Simulation summary

| Compound | Space group | Case | Theory | Remark | Computed energy band gap [eV] | experiment |
|---|---|---|---|---|---|---|
| GeSnSe$_{4}$ | Imma | - | GGA-PBE | - | 0.0 | - |
| Sn$_{2}$ZrTiO$_{6}$ | P4/mmm | pressurized to 4 GPa | WC | - | 1.1 | - |
| HfZrSe2Te2 | P2/m | +2.4% uniaxial strain along [001], other dimensions held | revTPSS | - | 0.0 | - |
| Na$_{2}$TaNbO$_{6}$ | R$\bar{3}$ | -1% axial strain in the [0001] direction | LDA | - | 2.3 | - |
| magnesium arsenide | Pn$\bar{3}$m | - | HSE06@PBE | - | 1.4 | Mg3As2 (cubic, Ia-3): band gap = 2.6 eV |
| In$_{3}$AlO$_{6}$ | R3 | - | GGA-PBE | - | 1.6 | - |
| PdTe2 | P-3m1 | at 1 GPa | HSEsol | - | 0.0 | PdTe2 (C6, P-3m1) at ambient pressure: band gap = 0 eV (a metal, no gap) |
| MgCdZn2O4 | Pm | - | PBE0@PBE | - | 3.1 | - |
| Rb2Sn2H5Br | P4/mmm | - | r²SCAN | - | 0.0 | - |
| lead chloride | P4$_{2}$/mnm | - | GW (G0W0@LDA) | - | 4.7 | PbCl2 (orthorhombic, Pnma): band gap = 4.88 eV (298 K) |
| tin ditelluride | Fd$\bar{3}$m | biaxially strained by +3% in the (001) plane | LDA | - | 0.0 | - |
| HZO | P4/mmm | - | GW (G0W0@PBE) | - | 4.8 | - |
| ReGe$_{2}$ | C2/m | - | r²SCAN | - | 0.0 | - |
| Y$_{6}$AlC$_{2}$Pb | P4/mmm | biaxially strained by -1% in the (001) plane | WC | - | 0.0 | - |
| In$_{3}$P$_{2}$As | I$\bar{4}$m2 | - | HSE06 | - | 1.0 | - |
| MoGeSi | I4mm | +2.4% biaxial strain in the (001) plane | GGA-PBEsol | - | 0.0 | - |
| CaAl$_{2}$ZrO$_{6}$ | P4/mmm | - | GW (G0W0@PBE) | - | 3.2 | - |
| zinc-blende boron phosphide | - | - | GGA-PBE | - | 1.2 | band gap = 2.0 eV (300 K) |
| ilmenite-type SnMnO$_{3}$ | - | pressurized to 7.5 GPa | revPBE | - | 0.0 | - |
| MoSeTe | P$\bar{6}$m2 | - | r²SCAN | - | 0.6 | - |
| rutile titanium dioxide | - | biaxially strained by -0.75% in the (001) plane | PBE0 | - | 4.0 | unstrained TiO2 (rutile, P42/mnm): band gap = 3.0 eV (bulk) |
| GaB$_{3}$N$_{2}$As$_{2}$ | R3m | - | GGA-PBEsol | - | 0.0 | - |
| W$_{3}$Mo | R$\bar{3}$m | - | optB88-vdW | - | 0.0 | - |
| NiCu$_{9}$ | P$\bar{6}$m2 | +2% axial strain in the [11$\bar{2}$0] direction | GGA-PBEsol | - | 0.0 | unstrained Cu0.9Ni0.1 (alloy): band gap = 0 eV (metallic, no gap) |
| zinc aluminate spinel | - | - | GGA-PBE | - | 3.8 | - |
| α-PbO2-type tin dioxide | - | - | LDA+U | - | 1.0 | SnO2 (Pbcn): band gap = 3.74 eV (film, optical transmission) |
| Sc$_{3}$AlO$_{6}$ | Cm | +1.6% axial strain in the [010] direction | GGA-PBE | - | 3.7 | - |
| HfSnSe$_{2}$Te$_{2}$ | - | two-dimensional structure, both in-plane lattice constants changed by +1% | MS2 | - | 0.0 | - |
| beta-sodium disulfide | P6$_{3}$/mmc | biaxially strained by +1.5% in the (11$\bar{2}$0) plane | HSE06@PBE | - | 2.3 | - |
| PdNi3Sn2Si2 | Pm | -0.5% biaxial strain in the (001) plane | WC | - | 0.0 | - |
| CdAlGaS$_{4}$ | P2 | - | HSE06@PBE | doubtful: the step to a band edge, which was taken from another method's bands, may not hold here | 3.4 | - |
| LiAg$_{2}$Sn | Fm$\bar{3}$m | at the lattice parameters of LiPd$_{2}$Sn | GGA-PBE | - | 0.0 | - |